## GdSn3V7WO28 (P1)
r2SCAN results
remark: the magnetic order is undecided
maximum atomic magnetic moment μ_max: 6.84 Bohr magnetons
volume magnetization μ_0M: 0.12 T
E(lowest non-FM order) − E(FM): 0.0 meV per magnetic atom

## ordered In0.75Al0.25As (I-42m, No. 121)
HSE06 results
theoretical smallest direct band-gap energy E_g,dir: 0.95 eV
theoretical band gap in the presence of spin-orbit coupling: 0.83 eV
density: 5.18 g/cm^3
energy above the convex hull of competing phases: 5 meV atom⁻¹

## gadolinium(III) oxide (P63mc, No. 186)
HSE06 results
theoretical smallest direct band-gap energy E_g,dir: 5.28 eV
expt.: Gd2O3 (C2/m): optical gap = 5.1 eV (roughly, at an unstated temperature, by electron energy-loss spectroscopy, on a thinned polycrystal)

## ordered Mg0.5Zn0.5O (I41/amd, No. 141)
QSGW with the vertex results
E_g (QSGW with vertex corrections): 5.16 eV
vertex-corrected QSGW direct band gap: 6.35 eV
expt.: Mg0.5Zn0.5O (alloy, P63mc): band gap = 4.5 eV (film)

## Li2Ta4O11 (R-3c)
r2SCANh results
V/N: 11.9 Å³/atom

## zirconium manganese iron silicide Zr4Mn3Fe3Si2 (P-6m2, No. 187), (11-22) facet
r2SCAN results
specific surface energy: 2.03 J m⁻²

## bismuth nickel palladium telluride Bi5NiPd10Te7 (P3m1, No. 156)
r2SCAN results
formation energy per atom: -0.32 eV per atom

## strontium tin tungsten oxide Sr15SnW8O40 (P1, No. 1)
r2SCAN results
shear modulus of elasticity: 49 GPa
elastic modulus (E): 122 GPa